Simulation summary

When Hf6Ga3Ge6SiTe2 in Imm2, #44 is calculated with r²SCAN+rVV10, the shear modulus is 64 GPa and the Young's modulus is 158 GPa.
We ran r²SCAN+rVV10 on a (10-2)-oriented surface of cesium tungsten rhenium telluride (CsW2ReTe3) in P21/m, #11 and found that its work function is 3.01 eV.
When tantalum indium carbide (Ta7In2C6) in P-3m1, #164 is calculated with DFT (r2SCAN), the shear modulus is 146 GPa and the Young's modulus is 360 GPa.
We ran hybrid DFT (HSE06) on CuTaS3 in Pnma and found that its calculated least direct gap is 1.18 eV. When it is measured, the optical gap is 1.0 eV (roughly, at an unstated temperature, by diffuse reflectance, on a powder).